{"formula": "SrSbO2Te", "sg": "Cmcm", "xc": "r2SCAN shifted to the HSE06 gap", "long-wavelength limit of the optical refractive index n∞": 5.15, "electronic dielectric constant": 26.5, "Δn(λ → ∞)": 3.864, "birefringence at 589 nm": 1.857}
{"formula": "strontium metaborate (SrB₂O₄)", "sg": "P2₁/c", "observed": "SrB2O4 (Pbcn): refractive index 1.65 (powder, at 589 nm, middle principal value, grain immersion)", "xc": "r2SCAN shifted to the HSE06 gap", "long-wavelength limit of the optical refractive index n∞": 1.68, "electronic dielectric constant": 2.82, "RI at 589 nm": 1.69, "Δn(λ → ∞)": 0.015, "birefringence at 589 nm": 0.016, "constringence": 89}
{"formula": "Ta₂Nd₂O₇Cl₂", "sg": "C2/m", "xc": "r2SCAN shifted to the HSE06 gap", "long-wavelength limit of the optical refractive index n∞": 2.07, "electronic dielectric constant": 4.30, "RI at 589 nm": 2.12, "Δn(λ → ∞)": 0.026, "birefringence at 589 nm": 0.033, "constringence": 35}
{"formula": "ZrY₃K₃Se₈", "sg": "R3̄m", "xc": "r2SCAN+rVV10 shifted to the HSE06 gap", "long-wavelength limit of the optical refractive index n∞": 2.35, "electronic dielectric constant": 5.53, "RI at 589 nm": 2.58, "Δn(λ → ∞)": 0.189, "birefringence at 589 nm": 0.307, "direct-transition absorption onset at α = 1 × 10⁴ cm⁻¹ [eV]": 2.43}
{"formula": "MnPb₂TeO₆", "sg": "Fm3̄m", "xc": "r2SCAN+U shifted to the HSE06 gap", "long-wavelength limit of the optical refractive index n∞": 2.31, "electronic dielectric constant": 5.36, "RI at 589 nm": 2.41, "direct-transition absorption onset at α = 1 × 10⁴ cm⁻¹ [eV]": 3.42, "calculated E_onset − Eg [eV]": 1.00, "direct-transition absorption onset at α = 10 × 10⁴ cm⁻¹ [eV]": 4.10}
{"formula": "C₂₈H₃₄N₄O₄", "sg": "P1̄", "xc": "r2SCAN+rVV10 shifted to the HSE06 gap", "long-wavelength limit of the optical refractive index n∞": 1.78, "electronic dielectric constant": 3.17, "RI at 589 nm": 1.86, "Δn(λ → ∞)": 0.471, "birefringence at 589 nm": 0.627, "direct-transition absorption onset at α = 1 × 10⁴ cm⁻¹ [eV]": 3.39}
{"formula": "Tm4N2S3", "sg": "C2/m", "xc": "r2SCAN shifted to the HSE06 gap", "long-wavelength limit of the optical refractive index n∞": 2.39, "electronic dielectric constant": 5.71, "RI at 589 nm": 2.51, "Δn(λ → ∞)": 0.053, "birefringence at 589 nm": 0.069, "direct-transition absorption onset at α = 1 × 10⁴ cm⁻¹ [eV]": 3.34}
{"formula": "MoTiLi₄O₆", "sg": "C2", "xc": "r2SCAN+U shifted to the HSE06 gap", "long-wavelength limit of the optical refractive index n∞": 2.16, "electronic dielectric constant": 4.64, "RI at 589 nm": 2.29, "Δn(λ → ∞)": 0.193, "birefringence at 589 nm": 0.290, "direct-transition absorption onset at α = 1 × 10⁴ cm⁻¹ [eV]": 2.08}